DFT results

Task: estimate the rMS-RPBEl result for K2CaBr4 (I4/mmm).
Answer: formation energy from the elements -1.90 eV per atom

Q: What does r²SCAN give for Mg4SeSTe2 (Aem2)?
A: The bulk modulus B is 46 GPa.

Task: estimate the PET-OMAD-S (machine-learned potential) result for RuIn3 (P42/mnm).
Answer: volume 22.0 Å³ per atom

Task: estimate the r²SCAN result for CaPt2ZnGa (P4/nmm).
Answer: volume 18.4 Å³ per atom

Task: estimate the SCAN result for KAl2TaO6 (R-3).
Answer: m_e* 1.31 m₀

Q: What does r²SCAN give for Mn2Pd3Au3 (Pmmm)?
A: The DOS within ~0.2 eV of E_F is 0.206 states/eV per atom, the electron spin polarization in an energy window around E_F is 54.41 %, the Hill-averaged shear modulus G_H is 59.76 GPa, the isotropic Young's modulus in the Voigt–Reuss–Hill (VRH) scheme is 158.9 GPa, the largest local magnetic moment (spin contribution) is 4.362 Bohr magnetons and the VRH Poisson's ratio is 0.330.

Task: estimate the SevenNet-l3i5 (machine-learned potential) result for Cr5Ge (Cmmm).
Answer: volume 12.1 Å³ per atom

Q: What does HSE06 give for Ir2CoPdSi2 (P3m1) (-1% isotropic strain within the (0001) plane)?
A: The net magnetic moment μ is 0.33 Bohr magnetons per atom.

Task: estimate the PBEsol result for L10 FePd (P4/mmm).
Answer: volume 13.2 Å³ per atom

Q: What does PBEsol give for MgLaScO4 (Aem2)?
A: The m_e* is 1.09 m₀.

Q: What does GAM give for TaWCo3 (Cc)?
A: The DOS within ~0.2 eV of E_F is 0.875 states/eV per atom.

Task: estimate the SCAN result for Mn3AuN (P-4m2) (+3% isotropic strain within the (110) plane).
Answer: volume 13.3 Å³ per atom

Task: estimate the PET-OMat-S (machine-learned potential) result for Sc5Bi4S (I4/mmm).
Answer: bulk modulus B 59 GPa

Task: estimate the MS-B86bl result for P4SiSe8 (F-43m).
Answer: volume 24.4 Å³ per atom

Task: estimate the r²SCAN result for BiTe (Fm-3m) (+1.5% biaxial strain in the (001) plane, other dimensions held).
Answer: DOS within ~0.2 eV of E_F 0.808 states/eV per atom, mean Fermi speed 11.54 10⁵ m/s, strain energy per atom 5.964 meV/atom and average in-plane stress (tensile positive) 1.810 GPa

Task: estimate the PBEsol result for MnSn6 (Cmcm) (under 4 GPa pressure).
Answer: volume 22.7 Å³ per atom

Q: What does PET-OMat-S (machine-learned potential) give for Ga4NAsSb2 (P3m1)?
A: The formation energy from the elements is 0.05 eV per atom.

Q: What does BEEF-vdW give for RhCuAl2 (P4/mmm)?
A: The DOS within ~0.2 eV of E_F is 0.315 states/eV per atom and the mean Fermi speed is 6.996 10⁵ m/s.

Q: What does r²SCAN give for Ag9Cu (P4/m) ((100) biaxial strain, ε_∥ = +3%, ε_⊥ = 0)?
A: The DOS within ~0.2 eV of E_F is 0.278 states/eV per atom, the strain energy per atom is 19.05 meV/atom and the average in-plane stress (tensile positive) is 5.661 GPa.

Task: estimate the r²SCAN result for Pb7Bi2 (P-31m) (remark: doubtful: the k-mesh, or the interpolation on it, may be too coarse).
Answer: DOS within ~0.2 eV of E_F 0.580 states/eV per atom

Q: What does r²SCAN give for RbFeF6 (R-3)?
A: The calculated band gap is 2.22 eV.

Q: What does LDA give for β-Ga2Se3 (Cc) (-1% uniaxial strain along [001])?
A: The calculated band gap is 0.98 eV.
Experimentally, unstrained Ga2Se3 (β, Cc) has a band gap of 1.98 eV (300 K, indirect, optical absorption).

Task: estimate the PET-OMAD-S (machine-learned potential) result for cristobalite-type GeO2 (P41212) (+1% [100] uniaxial strain).
Answer: volume 14.9 Å³ per atom
Experimentally, unstrained GeO2 (P42/mnm) has a volume of 9.20 Å³/atom (diffraction).

Task: estimate the LDA result for CO2 (Fm-3m).
Answer: volume 7.1 Å³ per atom
Measurements on CO2 (Pa-3) find a volume of 14.82 Å³/atom (150 K, diffraction).